Simulation summary

According to PET-MAD-S 1.6 (machine-learned potential), a (11-20) slab of SnSiGe2 (space group R3m) (4.2 Å layer with hydrogen surface passivation) has a γ (relative to bulk and molecular H2) of 0.346 J m-2.
According to vdW-DF-C09, WTiO4 (space group Cmmm) has a mean atomic volume of 11 Å^3/atom.
At the DFT-PBEsol level, HfTiSi4 (space group C2/m) shows a formation enthalpy of -0.7 eV atom⁻¹.
According to DFT-PBE, YZrCo6B4 (space group P6/mmm) has a formation enthalpy of -0.5 eV atom⁻¹.
According to DFT-PBEsol, a neutral Sn antisite on the Ge site (site 3 of 7) in SnGe7 (space group P3m1) (32-atom host supercell, Sn-rich regime) (remark: doubtful) has an E_form of 0.2 eV.
According to DFT (LDA), I incorporated on the Se sublattice (site 1 of 2) in Al4TeSe2S (space group P3m1) (1-in-8 replacement) (remark: doubtful: the moment doesn't fit the electron count, so bands are partly filled on this k-mesh) has a theoretical ε(lowest unoccupied) − ε(highest occupied) of 0.000 eV.
As measured, Ga0.75Al0.25As (alloy, F-43m) has a band gap of 1.81 eV (film, 300 K, direct, reflectivity). At the DFT-PBE level, Ga3AlAs4 (space group P-4m2) ((001) biaxial strain, ε∥ = +1%) shows a theoretical max. energy gap near EF of 0.610 eV and a theoretical ε(lowest unoccupied) − ε(highest occupied) of 0.610 eV.
According to DFT-PBE, Au incorporated on the Co sublattice (site 2 of 2) in Co4NiSi10 (space group P-1) (1-in-8 replacement) has a substitution energy E_sub of 2.2 eV.
According to MACE-MPA-0 (machine-learned potential), LaRu2P2 (space group I4/mmm) has a formation enthalpy of -1.1 eV atom⁻¹.
According to DFT (LDA), fcc tin has a N(E) within ~0.2 eV of EF of 0.509 states/eV per atom and an average Fermi velocity of 15.61 10⁵ m/s.
At the DFT (LDA) level, a neutral Ru vacancy in NbRu2Al (space group P4/mmm) (32-atom cell, from the pure elements) shows an E_form of 2.4 eV.
According to DFT-PBEsol, the (001) surface of orthorhombic PtSi (space group Pnma) (11.8 Å film) has a surface energy σ of 1.7 J m-2.
At the rVV10 level, a (100) slab of FeB-type hafnium monosilicide (6.9 Å thick layer) (remark: doubtful: it includes the strain energy of another functional's geometry) shows a surface energy σ of 2.5 J m-2.
At the DFT (LDA) level, a (010) slab of ZnSnAsP (space group Cc) (8.1 Å thick layer) shows a VBM depth below vacuum of 5.2 eV.
At the DFT-PBE level, Al2PAs (space group R-3m) shows a mean atomic volume of 17 Å^3/atom.
According to EAM (force field), PtAu (space group P4/mmm) has a compression modulus of 197 GPa.
At the PBE+D3(BJ) level, ZrTe5 (space group Cmcm) shows a formation enthalpy of -0.5 eV atom⁻¹.
At the HSE06@PBE level, a neutral Te vacancy (site 1 of 4) in Cd3SeTe2 (space group P3m1) (36-atom cell) shows a theoretical max. energy gap near EF of 1.050 eV and a theoretical ε(lowest unoccupied) − ε(highest occupied) of 1.050 eV.
At the DFT (r2SCAN) level, a (010) slab of Ge2ScSbTe5 (space group Cm) (11.9 Å thick layer) shows a CBM depth below vacuum of 3.9 eV.
At the r²SCAN+rVV10 level, an atomically thin sheet of HfPtS4 (space group P2/m) (1-layer) (remark: doubtful: the cell's symmetry or starting geometry may have kept it from a lower structure) shows an electron effective mass m* of 0.37 m₀.
Experimentally, NaPb3 (Pm-3m) has a band gap of 0 eV (cubic, a metal, no gap). According to DFT-PBE, NaPb3 (space group Pm-3m) has a theoretical bandgap energy of 0.0 eV.
According to DFT (LDA), an atomically thin sheet of W2SSe3 (space group C2/m) (1-layer) has a theoretical bandgap energy of 1.6 eV.
According to SevenNet-l3i5 (machine-learned potential), ScInAl2O6 (space group R3) has a formation enthalpy of -2.7 eV atom⁻¹.
Experimentally, Ca2N (R-3m) has a work function of 3.5 eV (photoemission). According to DFT-PBEsol, the (11-20) surface of Ca2N (space group R-3m) (5.3 Å film) has a vacuum work function of 2.4 eV.